Task: estimate the DFT-PBEsol result for Sc4GeS3 (I4/mmm).
Answer: average DOS within approximately ±0.2 eV of the Fermi level 0.368 states/eV per atom, shear modulus (VRH average) 64.46 GPa, modulus of elasticity (Hill average) 159.4 GPa, elastic tensor component C11 242.8 GPa, elastic tensor component C12 31.15 GPa and elastic tensor component C13 30.36 GPa

Task: estimate the DFT-HSE06 result for cobalt monogermanide (100) (Pnma) (5.4 Å thin film).
Answer: calculated band gap 0.00 eV
In the lab, bulk CoGe (P213) shows a band gap of 0 eV (metallic, no gap).

Q: What does vdW-DF-cx give for TaPd2Au6 (100) (C2/m) (11.7 Å thin film) (remark: doubtful: it includes the strain energy of another functional's geometry)?
A: The surface energy σ is 1.44 J/m².

Q: What does PET-OMAD-S (machine-learned potential) give for Zr4AgAu3Zn8 (Imm2)?
A: The formation energy per atom is -0.38 eV/atom.

Q: What does DFT-PBEsol give for the point defect Cr_Al in rhombohedral BiAlO3 (1 of 8 replaced)?
A: The cell spin magnetic moment is 3 μ_B and the largest atomic spin magnetic moment is 2.427 μ_B.

Task: estimate the DFT-PBEsol result for a (010) film of Rb2NiS2 (about 11 Å thick (on the ordered crystal's own axes), with Te for the outermost S).
Answer: average distance from each atom to its closest neighbor 2.655 angstrom, separation of the outermost nuclei along the surface normal 10.57 angstrom and distance from a substituted site to the nearest host atom in the film 2.481 angstrom

Q: What does DFT-HSE06 give for Zr substituting for Y in YPtCuGa2 (P4/nmm) (1 in 6)?
A: The substitution energy E_sub is 1.14 eV.

Task: estimate the DFT (LDA) result for Sn substituting for Sb (next to 2 Al and 2 Ga) in Ga2AlSb3 (Cmc21) (1 in 24).
Answer: calculated widest DOS gap near the Fermi level E_F 0.344 eV and calculated E_gap (HOMO-LUMO) 0.000 eV